With PBEsol, we obtain for GaAlP2 (space group P3m1) (+2% uniaxial strain along [0001]) an a-axis lattice constant of 3.833 Å, a unit-cell parameter c of 6.460 Å, a density of 3.205 g/cm^3, an average nearest-neighbor distance ⟨d_NN⟩ of 2.364 Å, a distance from gallium to the closest atom in its first coordination shell of 2.365 Å and a longest Ga bond length in the first coordination shell of 2.391 Å.
Calculations on KTaO3 (space group Pm-3m) (at 4 GPa) with PBEsol yield an a-axis lattice constant of 3.965 Å, a density of 7.139 g/cm^3, an average nearest-neighbor distance ⟨d_NN⟩ of 2.147 Å, a distance from oxygen to the closest atom in its first coordination shell of 1.983 Å, a longest O bond length in the first coordination shell of 1.983 Å and a relative volume change of -1.860 %. In experiments on KTaO3 (cubic perovskite, Pm-3m) at ambient pressure, a = 3.989 Å. In experiments on KTaO3 (perovskite, Pm-3m) at ambient pressure, the density is 6.97 g/cm³.
With PBEsol, we obtain for zincblende GaSb an a-axis lattice constant of 6.115 Å, a density of 5.562 g/cm^3, an average nearest-neighbor distance ⟨d_NN⟩ of 2.648 Å and an avg. distance from Sb to its 4 NNs of 2.648 Å. When it is measured, a = 6.09 Å (single crystal, 300 K) and the density is 5.613 g/cm³ (zincblende).
Calculations on WMoGeSi3 (space group P4mm) with PBEsol yield an a-axis lattice constant of 3.222 Å, a unit-cell parameter c of 7.916 Å, a density of 8.826 g/cm^3 and an average nearest-neighbor distance ⟨d_NN⟩ of 2.598 Å.
Calculations on bcc Rb (under 2 GPa) with PBEsol yield an a-axis lattice constant of 4.946 Å, a density of 2.345 g/cm^3, an average nearest-neighbor distance ⟨d_NN⟩ of 4.284 Å, a distance from rubidium to the closest atom in its first coordination shell of 4.284 Å, a longest Rb bond length in the first coordination shell of 4.284 Å and a relative volume change of -29.96 %. As measured, Rb (Im-3m) at ambient pressure has a = 5.609 Å (77 K, diffraction) and a density of 1.52 g/cm³ (293 K).
With PBEsol, we obtain for TiRu3Al2 (space group P-3m1, no. 164) an a-axis lattice constant of 4.258 Å, a unit-cell parameter c of 5.158 Å, a density of 8.305 g/cm^3 and an average nearest-neighbor distance ⟨d_NN⟩ of 2.576 Å.
Calculations on YNiSb (space group F-43m, no. 216) (under 2 GPa) with PBEsol yield an a-axis lattice constant of 6.232 Å, a density of 7.393 g/cm^3, an average nearest-neighbor distance ⟨d_NN⟩ of 2.698 Å, a distance from nickel to the closest atom in its first coordination shell of 2.698 Å, a longest Ni bond length in the first coordination shell of 2.698 Å and a relative volume change of -1.847 %. As measured, YNiSb (F-43m) at ambient pressure has a = 6.312 Å (diffraction).
Calculations on tetragonal BaO2 (space group I4/mmm) with r²SCAN yield an a-axis lattice constant of 3.809 Å, a unit-cell parameter c of 6.858 Å, a density of 5.652 g/cm^3, an average nearest-neighbor distance ⟨d_NN⟩ of 1.889 Å and a longest Ba bond length in the first coordination shell of 2.795 Å. In experiments on BaO2 (I4/mmm), a = 3.816, c = 6.851 Å (C11, tetragonal) and the density is 5.43 g/cm³ (tetragonal).
Calculations on ceria (CeO2) (space group Fm-3m, no. 225) with r²SCAN yield an a-axis lattice constant of 5.435 Å, a density of 7.121 g/cm^3, an average nearest-neighbor distance ⟨d_NN⟩ of 2.353 Å, a distance from oxygen to the closest atom in its first coordination shell of 2.353 Å and a longest O bond length in the first coordination shell of 2.353 Å. Experiment gives CeO2 (Fm-3m) a = 5.411 Å (fluorite, powder, after six TPR/OSC redox cycles, XRD) and a density of 7.13 g/cm³ (fluorite).
With PBEsol, we obtain for Ca2ZnN2 (space group I4/mmm, no. 139) ((001)-plane biaxial strain: +0.8%) an a-axis lattice constant of 3.578 Å, a unit-cell parameter c of 12.43 Å, a density of 3.623 g/cm^3, an average nearest-neighbor distance ⟨d_NN⟩ of 2.039 Å, a distance from zinc to the closest atom in its first coordination shell of 1.823 Å and a longest Zn bond length in the first coordination shell of 1.823 Å. As measured, unstrained Ca2ZnN2 (I4/mmm) has a = 3.583, c = 12.658 Å (diffraction).
Calculations on cubic BP (uniaxial strain ε = +2% along [111]) with PBEsol yield an a-axis lattice constant of 4.546 Å, a density of 2.956 g/cm^3, an average nearest-neighbor distance ⟨d_NN⟩ of 1.962 Å, a distance from phosphorus to the closest atom in its first coordination shell of 1.962 Å, a longest P bond length in the first coordination shell of 1.987 Å and a strain averaged over the two transverse directions of -0.176 %. Experimentally, unstrained BP (sphalerite, F-43m) has a density of 2.89 g/cm³ (300 K, pycnometry). Experimentally, unstrained BP (zinc blende, F-43m) has a = 4.538 Å (single crystal, 100 K, single-crystal XRD).
Calculations on fluorite-type PbF2 (under 15 GPa) with PBEsol yield an a-axis lattice constant of 5.623 Å, a density of 9.161 g/cm^3, an average nearest-neighbor distance ⟨d_NN⟩ of 2.435 Å, a distance from fluorine to the closest atom in its first coordination shell of 2.435 Å, a longest F bond length in the first coordination shell of 2.435 Å and a relative volume change of -13.07 %. As measured, PbF2 (CaF2 type (C1), Fm-3m) at ambient pressure has a = 5.93 Å (phase stable above 200 C). As measured, PbF2 (β, fluorite, Fm-3m) at ambient pressure has a density of 7.77 g/cm³.
With PBEsol, we obtain for Li3Ga2 (space group R-3m) an a-axis lattice constant of 4.306 Å, a unit-cell parameter c of 13.68 Å, a density of 3.633 g/cm^3 and an average nearest-neighbor distance ⟨d_NN⟩ of 2.639 Å. When it is measured, a = 4.367, c = 13.896 Å (Al2Li3 type).
With PBEsol, we obtain for CsCl-type CsBr (under 4 GPa) an a-axis lattice constant of 4.021 Å, a density of 5.434 g/cm^3, an average nearest-neighbor distance ⟨d_NN⟩ of 3.483 Å, a distance from bromine to the closest atom in its first coordination shell of 3.483 Å, a longest Br bond length in the first coordination shell of 3.483 Å and a relative volume change of -15.08 %. In experiments on CsBr (CsCl type, Pm-3m) at ambient pressure, a = 4.286 Å (298 K) and the density is 4.44 g/cm³ (293 K).
With PBEsol, we obtain for RuAl (space group R-3m, no. 166) an a-axis lattice constant of 4.209 Å, a unit-cell parameter c of 5.151 Å, a density of 8.073 g/cm^3, an average nearest-neighbor distance ⟨d_NN⟩ of 2.575 Å and an avg. distance from Ru to its 8 NNs of 2.577 Å. When RuAl (B2, Pm-3m) is measured, the density is 7.95 g/cm³.
With PBEsol, we obtain for breithauptite (NiSb) (space group P63/mmc) (at 10 GPa) an a-axis lattice constant of 3.832 Å, a unit-cell parameter c of 4.956 Å, a density of 9.509 g/cm^3, an average nearest-neighbor distance ⟨d_NN⟩ of 2.507 Å, a distance from antimony to the closest atom in its first coordination shell of 2.536 Å and a longest Sb bond length in the first coordination shell of 2.536 Å. Experimentally, NiSb (breithauptite, niccolite type, P63/mmc) at ambient pressure has a = 3.942, c = 5.155 Å (298 K, X-ray diffraction). Experimentally, NiSb (hexagonal, P63/mmc) at ambient pressure has a density of 8.23 g/cm³.